{"formula": "Li3Br2I", "sg": "I4/mmm", "xc": "PBE", "conduction-band effective mass [m0]": 0.35}
{"formula": "alpha-zirconium", "case": "+3% biaxial strain in the (10-10) plane", "xc": "PBE", "DOS within ~0.2 eV of E_F [states/eV per atom]": 1.168, "mean Fermi velocity ⟨v_F⟩ [10⁵ m/s]": 3.095, "energy relative to the unstrained structure [meV atom⁻¹]": 20.96, "avg. in-plane stress (+ = tension) [GPa]": 4.464}
{"formula": "La2Ni12P7", "sg": "P-3", "xc": "PBE", "total magnetic moment per atom [Bohr magnetons per atom]": 0.0}
{"formula": "AlB2N2P", "sg": "Cm", "xc": "PET-MAD-S 1.6+D3(BJ) (machine-learned potential)", "lowest Γ-point phonon frequency excluding acoustic modes (imaginary reported as negative) [1/cm]": 183.6}
{"formula": "Ti3V2N5", "sg": "R-3m", "case": "+1% uniaxial strain along [0001]", "xc": "PET-OMAD-S (machine-learned potential)", "mean atomic volume [Å³/atom]": 9}
{"formula": "MnAu", "sg": "Pm-3m", "xc": "LDA", "remark": "not the ground state", "mean atomic volume [Å³/atom]": 15}
{"formula": "CdNiCl4", "sg": "C2/m", "case": "+2.4% uniaxial strain along [010], other dimensions held", "xc": "rVV10", "largest local magnetic moment (spin contribution) [μB]": 1.498, "energy relative to the unstrained structure [meV atom⁻¹]": 2.801, "stress along the uniaxial loading direction (positive for tension) [GPa]": 1.620}
{"formula": "KSrVO4 (potassium strontium orthovanadate)", "sg": "Pnma", "case": "-1.5% biaxial strain in the (100) plane", "xc": "PBE", "lattice constant a [angstrom]": 7.602, "b [angstrom]": 5.840, "c-axis lattice parameter [angstrom]": 9.928, "ρ [g/cm3]": 3.642, "average nearest-neighbor distance ⟨d_NN⟩ [angstrom]": 1.968, "shortest Sr–neighbor distance in the first coordination shell [angstrom]": 2.556, "measured": "KSrVO4 (Pnma): a = 7.4, b = 5.812, c = 9.961 Å (diffraction, on the paper's own axes)"}
{"formula": "YInAlAs3", "sg": "I4mm", "xc": "PBEsol", "Fermi-level density of states [states/eV per atom]": 0.423}
{"formula": "CsLiCrO4 (lithium cesium chromate)", "sg": "F-43m", "case": "-3% biaxial strain in the (111) plane", "xc": "PBE", "conduction-band effective mass [m0]": 3.49}
{"formula": "pyrochlore lead pyrotantalate", "case": "at 12 GPa", "xc": "PBE", "calculated E_g (direct) [eV]": 1.614}
{"formula": "FeCr2S4 (iron thiochromite)", "sg": "Fd-3m", "case": "at 5 GPa", "xc": "PBE", "total magnetic moment per atom [Bohr magnetons per atom]": 0.3, "measured": "FeCr2S4 (spinel, Fd-3m) at ambient pressure: saturation moment per atom = 0.214 μB"}